Simulation summary

Compound & Symmetry & Case & Functional & Theoretical energy gap [eV] & experimental value \\
\hline
Mn3In2Cl8 & C2/m & - & hybrid DFT (HSE06) & 4.20 & - \\
tetragonal zinc aluminum selenide ZnAl2Se4 & #82 & - & hybrid DFT (HSE06) & 3.36 & band gap = 3.68 eV (single crystal, 10 K, direct, from A exciton series limit, E||c, excitonic reflection spectra) \\
B3 BeTe & - & start: r²SCAN & GW (G0W0 from r2SCAN) & 3.26 & band gap = 2.8 eV \\
CuPt-ordered InSb0.5As0.5 & #160 & - & DFT (r2SCAN) & 0.00 & InSb0.5As0.5 (alloy, zinc blende, F-43m): band gap = 0.11 eV (film, 5 K, magneto-infrared transmission) \\
rhombohedral cadmium aluminum oxide CdAl2O4 & #148 & - & r2SCAN0 & 5.65 & - \\
tetragonal zinc beryllium oxide ZnBeO2 & #122 & - & an optimally tuned hybrid with spin-orbit coupling & 5.80 & - \\
CaWO4 & I41/a & - & r2SCANh & 5.53 & - \\
CdZnTe2 & P-4m2 & - & hybrid DFT (HSE06) & 1.82 & - \\
tetragonal barium copper arsenide BaCu2As2 & #139 & - & r2SCAN+rVV10 & 0.00 & - \\
tetragonal AuPb2Sn intermetallic & #121 & - & r2SCAN+rVV10 & 0.00 & - \\
monoclinic Al2Ge2O7 & #15 & - & r2SCAN+rVV10 & 4.45 & - \\
monoclinic Cu2CdSiTe2S2 & #5 & - & hybrid DFT (HSE06) & 1.66 & - \\